Computed values

* Cs2IrCl4IBr (space group #107): BEEF-vdW net magnetization 0.11 μB per atom
* Fe5RhPd2 (space group #139): DFT (PBEsol) net magnetization 1.92 μB per atom
* NbV2Se4Te2 (space group P3m1), spins ferromagnetic: r2SCAN+D3(BJ) net magnetization 0.13 μB per atom
* MnAu9Cu2 (space group #123), at a pressure of 15 GPa: OFR2 net magnetization 0.37 μB per atom
* Ca2MnO3 (space group Immm), +3.6% uniaxial strain along [010], other dimensions held: hybrid DFT (HSE06) net magnetization 0.00 μB per atom
* VS2 (space group #205), noncollinear tetrahedral spin configuration: LDA+U net magnetization 0.00 μB per atom
* ZrWCoSi2 (space group #119), +1.5% biaxial strain parallel to (001): rMS-RPBEl net magnetization 0.35 μB per atom
* Cu2MnSiS3Se (space group #8), at a pressure of 5 GPa: DFT (PBEsol) net magnetization 0.62 μB per atom
* Rh5Co (space group #10), 120° spin-spiral state: DFT (LDA) net magnetization 0.00 μB per atom
* FeRhNi2 (space group #123): TPSS net magnetization 1.26 μB per atom
* cubic SrFeO3, moments aligned ↑↑↓: HSE12s net magnetization 0.27 μB per atom; vs lab value: SrFeO3 (Pm-3m): saturation moment per atom = 0.7 μB (in a saturating field, 4 K, pulsed-field magnetization along [111])
* EuAg4Sn (space group F-43m): PBEsol+SOC net magnetization 1.14 μB per atom
* FeNi3S4 (space group #215): HSEsol (remark: doubtful) net magnetization 0.00 μB per atom
* MnCdAl2 (space group #139), lattice fixed to that of MnGaAl2: DFT (PBEsol) net magnetization 0.26 μB per atom
* MnGeS3 (space group #63): DFT (PBEsol) net magnetization 0.63 μB per atom
* CeRu2As2 (space group #139), -1% biaxial strain parallel to (001): DFT (PBEsol) net magnetization 0.07 μB per atom; vs lab value: unstrained CeRu2As2 (I4/mmm): saturation moment per atom = 0.234 μB (powder, in a saturating field, along c, 2 K, high-field magnetisation along the easy axis)